Benchmark for padmaite (BiPdSe)

### Band gap
| source | value | notes |
|---|---|---|
| DFT-PBE | 0.00 eV | calculated |
| AM05 | 0.00 eV | calculated |
| DFT (LDA) | 0.00 eV | calculated |
| rSCAN | 0.00 eV | calculated |
| optB88-vdW | 0.00 eV | calculated |
| hybrid DFT (HSE06) | 0.00 eV | calculated |
| MGGAC | 0.00 eV | calculated |
| DFT (r2SCAN) | 0.00 eV | calculated |
| SCAN | 0.00 eV | calculated |
| DFT-PBEsol | 0.00 eV | calculated |
| N12-SX | 0.00 eV | calculated |
| r2SCAN+rVV10 | 0.00 eV | calculated |
| r2SCAN+SOC | 0.00 eV | calculated |
| lab | 0 eV | a metal, no gap |

### Density
| source | value | notes |
|---|---|---|
| r2SCAN+rVV10 | 9.67 g/cm³ | calculated |
| DFT (r2SCAN) | 9.55 g/cm³ | calculated |
| DFT-PBEsol | 9.876 g/cm³ | calculated |
| DFT-PBE | 9.38 g/cm³ | calculated |
| lab | 9.86 g/cm³ | padmaite |

### Lattice constant a
| source | value | notes |
|---|---|---|
| DFT (r2SCAN) | 6.498 Å | calculated |
| DFT-PBEsol | 6.425 Å | calculated |
| lab | 6.432 Å | - |
| lab | 6.448 Å | padmaite |

### Debye temperature
| source | value | notes |
|---|---|---|
| DFT (r2SCAN) | 211 K | calculated |
| PET-OMAD-S (machine-learned potential) | 209 K | calculated |
| DFT-PBEsol | 211.5 K | calculated |
| lab | 186 K | calorimetric, low-temperature heat capacity |

### Superconducting temperature
| source | value | notes |
|---|---|---|
| PBEsol + SOC, by Allen and Dynes formula | 0.25 K | calculated |
| anisotropic Eliashberg theory in PBEsol | 0.2 K | calculated |
| r2SCAN, by Allen and Dynes formula | 0.25 K | calculated |
| DFT (r2SCAN) | 0.21 K | calculated |
| anisotropic Eliashberg theory in r2SCAN | 0.2 K | calculated |
| r2SCAN, by McMillan's formula | 0.25 K | calculated |
| PBEsol + SOC, by McMillan's formula | 0.25 K | calculated |
| isotropic Eliashberg theory in PBEsol | 0.2 K | calculated |
| isotropic Eliashberg theory in r2SCAN | 0.2 K | calculated |
| PBEsol + SOC | 0.21 K | calculated |
| lab | 1 K | - |